{"compound": "TaW3S8", "space_group": "Pmm2", "system": "+1% biaxial strain in the (010) plane", "method": "r2SCAN+D3(BJ)", "theoretical VBM–CBM gap [eV]": 0.00}
{"compound": "orthorhombic ScAlNb2O8", "space_group": "C222", "system": "(010) biaxial strain, ε∥ = +3.6%, ε⊥ = 0", "method": "PBEsol", "theoretical VBM–CBM gap [eV]": 1.91}
{"compound": "monoclinic Li4Nb3Mn3Te2O16", "space_group": "Cm", "system": "-2.4% uniaxial deformation along [010]", "method": "r2SCAN", "remark": "not the ground state", "theoretical VBM–CBM gap [eV]": 0.00}
{"compound": "rhombohedral Y2Sc4AlN7", "space_group": "R3m", "method": "PBE", "remark": "doubtful: the gap is so narrow that the bands may be crossed or inverted", "theoretical VBM–CBM gap [eV]": 0.08}
{"compound": "zinc-blende AlP", "space_group": "F-43m", "system": "constrained to the GaP lattice", "method": "GW (G₀W₀@PBE)", "theoretical VBM–CBM gap [eV]": 2.38, "observed": "unstrained AlP (F-43m): band gap = 2.5 eV"}
{"compound": "orthorhombic ordered Zr0.5Hf0.5Si", "space_group": "Pmmm", "system": "constrained to the ZrTiSi2 lattice", "method": "PBE", "theoretical VBM–CBM gap [eV]": 0.00}
{"compound": "rhombohedral LuPb2TaO6", "space_group": "R3", "method": "PBEsol", "theoretical VBM–CBM gap [eV]": 1.74}
{"compound": "cubic ordered Hf0.75Ti0.25N", "space_group": "Pm-3m", "system": "+0.5% uniaxial deformation along [111]", "method": "r2SCAN", "theoretical VBM–CBM gap [eV]": 0.00}
{"compound": "rhombohedral ordered Mg0.5Zn0.5Se", "space_group": "R3m", "method": "HSE06@PBE", "theoretical VBM–CBM gap [eV]": 2.47}
{"compound": "Sn2ScTaO6", "space_group": "P4/mmm", "method": "PBE", "theoretical VBM–CBM gap [eV]": 1.59}
{"compound": "tetragonal Pb2CaCl6", "space_group": "I4/mmm", "method": "r2SCAN", "theoretical VBM–CBM gap [eV]": 3.18}
{"compound": "monoclinic ordered PbS0.9Se0.1", "space_group": "C2/m", "method": "HSE06", "theoretical VBM–CBM gap [eV]": 0.90}
{"compound": "tetragonal NaGdO2", "space_group": "I41/amd", "system": "(001) biaxial strain, ε∥ = +3%, ε⊥ = 0", "method": "LDA+U", "theoretical VBM–CBM gap [eV]": 3.25}
{"compound": "trigonal ordered Cd0.5Hg0.5Te0.875Se0.125", "space_group": "P3m1", "system": "(10-10) biaxial strain, ε∥ = +2.4%, ε⊥ = 0", "method": "PW91", "remark": "doubtful: so small a gap may close between the k-points", "theoretical VBM–CBM gap [eV]": 0.02}
{"compound": "orthorhombic Ca3SnTi2O9", "space_group": "Cmmm", "method": "LDA+U", "theoretical VBM–CBM gap [eV]": 2.86}
{"compound": "monoclinic SnSi6C3", "space_group": "Cm", "system": "pressurized to 3 GPa", "method": "r2SCAN", "theoretical VBM–CBM gap [eV]": 0.00}
{"compound": "O1-NiO2", "space_group": "P-3m1", "method": "r2SCAN", "theoretical VBM–CBM gap [eV]": 1.24}
{"compound": "ordered Hf0.5Zr0.5SSe", "system": "2D sheet, both in-plane lattice constants changed by +1.5%", "method": "r2SCAN", "theoretical VBM–CBM gap [eV]": 1.19}
{"compound": "monoclinic Cs2HfS3", "space_group": "P21/m", "system": "-2.25% uniaxial deformation along [001]", "method": "PBEsol", "theoretical VBM–CBM gap [eV]": 1.46}
{"compound": "SnMgO2", "space_group": "Pm", "system": "at 1.5 GPa", "method": "rev-vdW-DF2", "theoretical VBM–CBM gap [eV]": 0.85}
{"compound": "Cs2SnPCl", "space_group": "P-6m2", "system": "on the lattice of Cs2TiPCl", "method": "r2SCAN", "theoretical VBM–CBM gap [eV]": 0.00}
{"compound": "cubic K4TiSe4", "space_group": "P-43m", "method": "HSE06", "theoretical VBM–CBM gap [eV]": 3.11}
{"compound": "Al3Ta3N8", "space_group": "Pm", "system": "+1.5% biaxial strain in the (001) plane, other dimensions held", "method": "HSE06@PBE", "theoretical VBM–CBM gap [eV]": 3.30}
{"compound": "monoclinic GeSi2N4", "space_group": "P21/m", "system": "+0.8% uniaxial deformation along [001]", "method": "GFN1-xTB (tight binding)", "theoretical VBM–CBM gap [eV]": 3.60}
{"compound": "trigonal HfNbCN", "space_group": "P3m1", "system": "constrained to the HfZrCN lattice", "method": "PW91", "theoretical VBM–CBM gap [eV]": 0.00}
{"compound": "mullite-type Bi2Al4O9", "system": "under biaxial strain of +2% in the (001) plane", "method": "HSE06@PBE", "theoretical VBM–CBM gap [eV]": 4.10}
{"compound": "ReSeTe", "system": "sheet, on the lattice of WSeTe", "method": "PBE", "theoretical VBM–CBM gap [eV]": 0.00}
{"compound": "tetragonal YC2", "space_group": "I4/mmm", "method": "optB88-vdW", "theoretical VBM–CBM gap [eV]": 0.00, "observed": "band gap = 0 eV (a metal, no gap)"}
{"compound": "orthorhombic Mn3PtZn4", "space_group": "Cmmm", "system": "spin-restricted", "method": "PBEsol", "theoretical VBM–CBM gap [eV]": 0.00}
{"compound": "rhombohedral ScYGa2N4", "space_group": "R3m", "system": "constrained to the ScInGa2N4 lattice", "method": "PBE", "theoretical VBM–CBM gap [eV]": 0.72}
{"compound": "monoclinic YNbO4", "space_group": "P2/c", "method": "HSEsol", "theoretical VBM–CBM gap [eV]": 4.90, "observed": "YNbO4 (C2/c): band gap = 4.1 eV (powder, absorption edge and luminescence excitation)"}
{"compound": "trigonal Ta2MoN3", "space_group": "P3", "method": "PBEsol", "theoretical VBM–CBM gap [eV]": 0.00}